Calculated properties

Task: estimate the DFT-PBE result for W2MoGeSi5 (I4mm, no. 107).
Answer: calculated band-gap energy 0.00 eV

Task: estimate the DFT (LDA) result for a sheet of Ga3Se2S.
Answer: calculated band-gap energy 1.95 eV

Task: estimate the RPBE result for BiSbS3 (Pnma, no. 62).
Answer: calculated band-gap energy 1.08 eV

Q: What does PBE+D3(BJ) give for ordered ZrSe1.5Te0.5 (P3m1, no. 156) (same cell size and shape as W2Se3Te)?
A: The calculated band-gap energy is 0.00 eV.

Q: What does DFT-r2SCAN give for VBC (P-6m2, no. 187) (same cell size and shape as MoBC) (remark: doubtful: it relaxed to a cell whose proportions differ from the given one's by over 8%)?
A: The calculated band-gap energy is 0.00 eV.

Task: estimate the PBE0@PBE result for ordered Al0.75In0.25N (Pm-3m, no. 221) (-2% [110] uniaxial strain).
Answer: calculated band-gap energy 3.95 eV

Task: estimate the DFT-r2SCAN result for ordered Cd0.5Zn0.5S (P-4m2, no. 115) (-4.5% [100] uniaxial strain).
Answer: calculated band-gap energy 1.75 eV

Task: estimate the DFT-PBE result for MoPdGe (P-62m, no. 189) ((10-10) in-plane biaxial strain of +3%).
Answer: calculated band-gap energy 0.00 eV

Task: estimate the HSE06@PBE result for rhombohedral germanium telluride ((0001) in-plane biaxial strain of -0.8%).
Answer: calculated band-gap energy 0.55 eV
Experimentally, unstrained GeTe (distorted rock salt, R3m) has a band gap of 0.6 eV.

Q: What does DFT (LDA) give for TaSiAs (P4/nmm, no. 129)?
A: The calculated band-gap energy is 0.00 eV.

Q: What does HSE06@PBE give for Ba2AlTaO6 (P4/mmm) (+2% biaxial strain in the (100) plane, other dimensions held)?
A: The calculated band-gap energy is 2.86 eV.

Q: What does GFN1-xTB (tight binding) give for β-silicon nitride (P63/m, no. 176) ((11-20) in-plane biaxial strain of +0.75%)?
A: The calculated band-gap energy is 4.88 eV.
In the lab, unstrained Si3N4 (c (cubic), Fd-3m) shows a band gap of 4.8 eV.